{"formula": "rhombohedral BiFeO3", "sg": "#167", "lab value": "BiFeO3 (phase not stated): density 8.38 g/cm³ (ceramic, X-ray density, nominal composition, minor impurity phases present, X-ray diffraction)", "xc": "r2SCAN", "density [g/cm³]": 8.636, "mean distance to the nearest neighbour [Å]": 2.078, "lattice constant a [Å]": 5.604, "lattice constant c [Å]": 13.27, "mean distance from Bi to its 9 nearest neighbours [Å]": 2.627}
{"formula": "(100)-oriented orthorhombic TaPd3 surface", "sg": "#59", "case": "film 4.5 angstroms in thickness", "xc": "PBEsol", "density of states within about 0.2 eV of the Fermi level [states/eV per atom]": 0.758}
{"formula": "Ag2HfCl6", "sg": "P-31m", "xc": "HISS+SOC", "theoretical smallest direct gap [eV]": 4.914}
{"formula": "Cu2ZnGeS2Se2", "sg": "Pmn21", "lab value": "Cu2ZnGeS2Se2 (alloy, I-4): band gap 1.69 eV (film, external quantum efficiency edge)", "xc": "HSE12s", "theoretical band gap [eV]": 1.7}
{"formula": "monoclinic MgSn2Pb2Se5", "sg": "#8", "xc": "r2SCAN", "energy of formation [eV/atom]": -0.7}
{"formula": "celestine (SrSO4)", "sg": "Pnma", "lab value": "formation enthalpy -346.5 kcal/mol (298 K, precipitate)", "xc": "MACE-MPA-0 (machine-learned potential)", "energy of formation [eV/atom]": -2.4}
{"formula": "Hf2ZrTi3N6", "sg": "Cm", "xc": "HSE06", "energy of formation [eV/atom]": -1.8}
{"formula": "orthorhombic Sc6IrAg5", "sg": "#71", "case": "Cd substitutional on Ag (site 1 of 3), substitution level 1/10", "xc": "HSE06", "density of states within about 0.4 eV of the Fermi level [states/eV per atom]": 0.552}
{"formula": "Mg2Sc3Ni2", "case": "(110) slab, approximately 11 Å thick, indexed in the ordered unit cell, with Cd on the outermost Mg sites", "xc": "PBEsol", "work function [eV]": 3.9}
{"formula": "LaAlGeO5", "sg": "C2/c", "xc": "SevenNet-l3i5+D3(BJ) (machine-learned potential)", "volume [Å³/atom]": 12}
{"formula": "rhombohedral Ca2RhIn3", "sg": "#166", "case": "neutral In antisite on the Rh site, 24-atom supercell, elemental reference states", "xc": "SevenNet-0 (machine-learned potential)", "remark": "doubtful: the cell, or its vacuum, may be too small for this result", "defect formation energy [eV]": 0.5}
{"formula": "monoclinic LiAg3Ru2O6", "sg": "#12", "xc": "HSE12s", "largest spin moment on one atom [μB]": 1.422}
{"formula": "orthorhombic Pt3Ag5", "sg": "#65", "xc": "r2SCAN", "energy of formation [eV/atom]": 0.0}
{"formula": "hexagonal LaPO4", "sg": "#180", "case": "neutral P self-interstitial, 36-atom supercell", "xc": "r2SCAN", "net spin moment of the cell [μB]": 1, "largest spin moment on one atom [μB]": 0.173}
{"formula": "Ni7GaAs2", "sg": "I4/mmm", "xc": "r²SCAN+rVV10", "volume [Å³/atom]": 12}
{"formula": "trigonal Zr6RhSb2", "sg": "#157", "case": "neutral Rh antisite on the Sb site, 27-atom supercell, elemental reference states", "xc": "PBEsol", "defect formation energy [eV]": 1.7}